compound & symmetry & case & lab value & method & remark & result \\
\hline
ZrMgO₃ & No. 161 & substitutional Lu on the Zr site (LuZr) & - & r2SCAN, against HSE06's band edges & - & acceptor level above the VBM 1.30 eV \\
Ba6HfO8 & Fm-3m & - & - & DFT-r2SCAN & - & electronic contribution to the dielectric constant from r2SCAN 3.65 \\
Zn₂Ca(101̄0) surface & No. 194 & - & - & DFT-r2SCAN & - & surface energy γ 0.77 J/m^2 \\
Ag2CdO4 & I41/amd & - & - & DFT-r2SCAN & - & ρ 6.47 g/cm^3; decomposition energy ΔEd (compound minus competing phases) 115 meV/atom; energy of cohesion 2.93 eV per atom \\
HfGeS₃ & No. 62 & - & - & HSE06+D3 & - & calculated energy gap 1.56 eV \\
ZnFe₄ & No. 69 & - & - & DFT-r2SCAN & the magnetic order is undecided & net magnetic moment μ 2.11 μ_B/atom \\
BeZnSe₂ & No. 122 & - & - & evGW0 & - & calculated energy gap 4.27 eV \\
PdNa₂F₅ & No. 15 & - & - & DFT-HSE06 & - & calculated Eg^dir 3.28 eV \\
Cd₂HgTe₃(010) surface & No. 9 & - & - & band alignment (HSE06, as a correction to r2SCAN+rVV10) & - & HSE06 driving force for photocatalytic H₂ evolution at pH 7 -0.39 eV; band-edge overpotential for oxygen evolution χ(O₂) at pH 7 (HSE06) 0.29 eV; limiting overpotential available for splitting neutral water on the most stable crystal face at the HSE06 level -0.39 eV \\
PdLi₂Sb & No. 225 & - & - & r2SCAN+rVV10 & - & ρ 6.57 g/cm^3; decomposition energy ΔEd (compound minus competing phases) 167 meV/atom; energy of cohesion 3.14 eV per atom; Fermi-level density of states 0.31 per eV per atom \\
AlWB MAB phase & - & - & - & DFT-r2SCAN & - & net magnetic moment μ 0.00 μ_B/atom \\
B2 ScRh & Pm-3m & - & - & r2SCAN+rVV10 & - & bulk modulus K 156 GPa \\
Ti2InN & P63/mmc & interstitial C & - & DFT-r2SCAN & - & binding energy (BE) of one additional C atom -2.60 eV; volume change on inserting one C atom 9.6 Å3; C-induced change in net cell magnetic moment (one atom added) 1.35 Bohr magnetons \\
VWAsP & Pmn21 & - & - & r2SCAN+rVV10 & - & maximum on-site magnetic moment 0.79 Bohr magnetons; spontaneous magnetization 0.00 T; magnitude of the spin polarisation P at the Fermi energy 0.00 %; FM stabilisation energy against the most favourable competing order -11 meV per magnetic atom \\
InAc₂Te & No. 225 & - & - & r2SCAN+rVV10 & - & calculated energy gap 0.00 eV \\
perovskite TaSrO₂N & - & - & optical gap 2.1 eV (perovskite, powder, 298 K, diffuse reflectance onset) & DFT-HSE06 & - & calculated Eg^dir 2.05 eV \\
NbMnLaSrO₆ & No. 7 & - & - & DFT-r2SCAN & - & bulk modulus K 147 GPa \\
rock-salt BaO & - & - & - & an optimally tuned hybrid (PBE-based, with a spin-orbit correction) & - & offset of the lowest direct gap above the band gap, calculated with the optimally tuned hybrid 0.00 eV \\
GaTi₃O(130) surface & No. 63 & - & - & DFT-r2SCAN & - & r²SCAN adsorption energy of F -2.788 eV \\
Ge2Sb2S5 & P-3m1 & - & - & r2SCAN+rVV10 & - & bulk modulus K 29 GPa \\
Cu2B2Se3S & C2 & (101) surface & - & DFT-r2SCAN & - & surface energy γ 0.38 J/m^2 \\
Sc2TiO5 & Cmc21 & - & - & DFT-r2SCAN & - & flatness of the Wulff polyhedron 1.2; largest {hkl} Wulff area fraction 46 %; Wulff-averaged surface energy 1.001 J/m^2; equilibrium crystal shape (ECS) sphericity Ψ 0.86 \\
V₆ScGe₆ & No. 191 & - & - & DFT-r2SCAN & - & r2SCAN full-QHA average linear CTE at 300 K 12.7 10⁻⁶/K; proportion of the positive part of the thermal expansion coefficient α at 300 K cancelled by phonons with Grüneisen parameter γ < 0, from the r2SCAN functional 0.00 % \\
VTa₈La₇O₈N₁₆ & No. 1 & - & - & DFT-HSE06 & the magnetic order is undecided & net magnetic moment μ 0.05 μ_B/atom \\
Be2GeSiP4 & I-4 & - & - & DFT-HSE06 & - & calculated Eg^dir 1.94 eV \\
GaSiO₃ & No. 88 & - & - & the study of doping limits (r2SCAN, against HSE06's band edges) & - & p-type pinning level E_pin − E_VBM 2.59 eV; n-type dopability limit below the conduction-band minimum (CBM) 1.70 eV \\
Mn₄N₃ & No. 123 & - & - & DFT-r2SCAN & - & ρ 6.13 g/cm^3; decomposition energy ΔEd (compound minus competing phases) 17 meV/atom; energy of cohesion 4.47 eV per atom; Fermi-level density of states 0.32 per eV per atom \\
Sn₂Hf₅(401) surface & No. 12 & - & - & DFT-r2SCAN & - & surface energy γ 1.62 J/m^2 \\
tetragonal Pb₂CsCl₅ & - & - & optical gap 4.27 eV (from a direct Tauc plot, at an unstated temperature, by optical absorption, on a thin single-crystal plate) & DFT-HSE06 & - & calculated Eg^dir 4.95 eV; calculated band gap with SOC 4.04 eV \\
Pd₁₆MoSi₁₅ & No. 8 & - & - & DFT-r2SCAN & - & average volume per atom 14.8 Å³/atom \\
TlScS2 & P63/mmc & - & band gap 1.51 eV (optical) & DFT-HSE06 & - & calculated energy gap 1.43 eV \\
β-MoFeO₄ & - & - & density 4.368 g/cm³ (β (MnMoO4 type, monoclinic), X-ray density) & r2SCAN+U+rVV10 & - & ρ 4.39 g/cm^3; decomposition energy ΔEd (compound minus competing phases) 40 meV/atom \\